Crystal; Symmetry; measured; Method; Compression modulus [GPa]
Rb₂TeSeS; Cc, #9; -; r2SCAN+rVV10; 19
CuAgO₃; Cc, #9; -; r²SCAN; 104
TiNiSi-type CoMnGe; -; -; GGA-PBEsol; 164
Cu2MgGeO4; C2/m; -; r²SCAN; 147
TiPt₂O₆; C2/m, #12; -; r²SCAN; 181
BePt₆Ir₂Si₃; P-4m2, #115; -; r²SCAN; 241
Zr₁₂Mg₃N₁₆; Im-3m, #229; -; r²SCAN; 243
La4AsS3; I4/mmm; -; r²SCAN; 80
Ni3As; I-4; -; GGA-PBEsol; 198
PaGeSb; P4/nmm, #129; -; GGA-PBEsol; 100
Be₂ClF₇; Cc, #9; -; r2SCAN+rVV10; 17
ZrCuSiAs-type MnLaAsO; P4/nmm, #129; -; r²SCAN; 73
CrN₂; P6₃/mmc, #194; bulk modulus = 286 GPa (in situ high-pressure X-ray diffraction); r²SCAN; 345
WMgHoLiN₄; Pc, #7; -; GGA-PBEsol; 105
Be₁₇Ti₂; R-3m, #166; -; r²SCAN; 131
Hf3MoAl2; P-3m1; -; r²SCAN; 142
Na2PdH6; Fm-3m; -; r2SCAN+rVV10; 26
Li2Pd2H5; P4/mmm; -; GGA-PBEsol; 95
MgIn2SnN4; Pmn21; -; r2SCAN+rVV10; 139
SiBO₃F; R3, #146; -; r²SCAN; 20
Pb₂Tl₂O₃; P2₁/c, #14; -; r²SCAN; 23
Ni₆CoFe; Fm-3m, #225; -; r²SCAN; 213
SnIn₃Ni₄Ti₄Li₃; R3m, #160; -; r2SCAN+rVV10; 122
Sr₅As₄; Cmce, #64; -; r2SCAN+rVV10; 44